DFT results

LaFeB4 (Cmmm, #65) (NM calculation) was studied in DFT-r2SCAN, where its density ρ equals 6.18 g/cm^3, its cohesive energy per atom equals 5.91 eV per atom and its density of states at the Fermi energy equals 0.24 per eV per atom. VReCl6 (Pnnm, #58) was studied in PBE+U, where its density ρ equals 2.91 g/cm^3. Within DFT-HSE06, KInTe2 (I4/mcm, #140) is found to have a calculated minimum direct band gap of 2.07 eV, a calculated fundamental gap including spin–orbit effects of 1.64 eV, a density ρ of 4.79 g/cm^3 and an energy relative to competing phases of -67 meV/atom. AgInGeS4 (I-4) was studied in r2SCAN+rVV10, where its ΔEf equals -0.50 eV per atom. Within r2SCAN+rVV10, Zn2P2S6 (zinc hexathiohypodiphosphate) (C2, #5) is found to have an energy of exfoliation of 15.8 meV/Å^2. Ra2BiTaO6 (R32, #155) was studied in DFT-HSE06, where its ΔEf equals -2.48 eV per atom. Within a Pourbaix diagram (r2SCAN+rVV10, with tabulated energies of ions and oxides), Ca2Mn3O8 (C2/m) is found to have a maximum percentage of non-O, non-H atoms lost to dissolution or gas evolution at pH 14 from 0.6 to 1.5 V of 100 %, a volume ratio of oxygen-containing solid products to the parent phase at its least stable potential between 0.6 and 1.5 V at pH 14 of 0.0 and a worst-case Pourbaix instability (pH = 14, E = 0.6 to 1.5 V) of 0.12 eV per atom. Within DFT-r2SCAN, KIrTe2 (R-3m, #166) is found to have a G-modulus of 28 GPa and an E of 70 GPa. LiMgPdSn-type MnFeCoSi was studied in DFT-r2SCAN, where its magnetovolume expansion equals 3.72 % and its ΣM equals 0.71 %. Sc4Ni5Ga3 (Pm) was studied in DFT-PBE, where its mean atomic volume equals 15.5 Å³/atom. Within DFT-r2SCAN, NaSrFe2O6 (P4/mmm, #123) is found to have a ΔEf of -1.82 eV per atom. Within DFT-PBE, Gd2Ni (Pnma, #62) is found to have a ΔEf of -0.27 eV per atom. Rb3YBr6 (R3, #146) was studied in r2SCAN0, where its calculated minimum direct band gap equals 6.79 eV and its density ρ equals 3.31 g/cm^3. Within r2SCAN+rVV10, Tl2Ca3(CN2)4 (P-3m1, #164) is found to have a density ρ of 4.18 g/cm^3, an energy relative to competing phases of 33 meV/atom and a cohesive energy per atom of 5.46 eV per atom. KMo2Br5F2 (C2) was studied in a study of an altermagnet's splitting in HSE06 (with r2SCAN's k-mesh correction) (remark: from a coarse k-mesh), where its HSE06-calculated average altermagnetic (AM) splitting of opposite-spin bands equals 0.039 eV. In experiments on GdFeNi4 (P6/mmm), the saturation moment per atom is 0.542 μB. GdFeNi4 (P-6m2, #187) was studied in DFT-r2SCAN, where its net spin moment equals 0.45 Bohr magnetons per atom. Within r2SCAN+rVV10, Mg2ZnBeTe4 (I-4, #82) is found to have a net spin moment of 0.00 Bohr magnetons per atom. antimonselite (diantimony triselenide) was studied in a Pourbaix diagram (r2SCAN+D4, with tabulated energies of ions and oxides), where its maximum percentage of non-O, non-H atoms lost to dissolution or gas evolution at pH 7 from −0.7 to 0.7 V equals 100 %, its volume ratio of oxygen-containing solid products to the parent phase at its least stable potential between −0.7 and 0.7 V at pH 7 equals 0.0 and its worst-case Pourbaix instability (pH = 7, E = −0.7 to 0.7 V) equals 1.10 eV per atom. LiMnCl3 (R3c) was studied in r2SCAN+U, where its density ρ equals 2.73 g/cm^3 and its energy relative to competing phases equals 16 meV/atom. LaTh2C2 (P-3m1) was studied in r2SCAN+rVV10, where its density ρ equals 8.88 g/cm^3, its energy relative to competing phases equals 70 meV/atom, its cohesive energy per atom equals 6.75 eV per atom and its density of states at the Fermi energy equals 0.62 per eV per atom. Within DFT-PBE, Cr3BC (Cmcm, #63) is found to have a ΔEf of -0.24 eV per atom. Within DFT-HSE06, CsMgAlF6 (Imma, #74) is found to have a calculated energy gap of 9.36 eV. Na2TlGdO4 (Fmmm) was studied in DFT-r2SCAN (remark: the crystal is unstable), where its reaction energy for O2 evolution equals 2.77 eV per molecule. Within DFT-r2SCAN, Mn4Co2NiPd (P4/mmm, #123) is found to have a net spin moment of 2.28 Bohr magnetons per atom.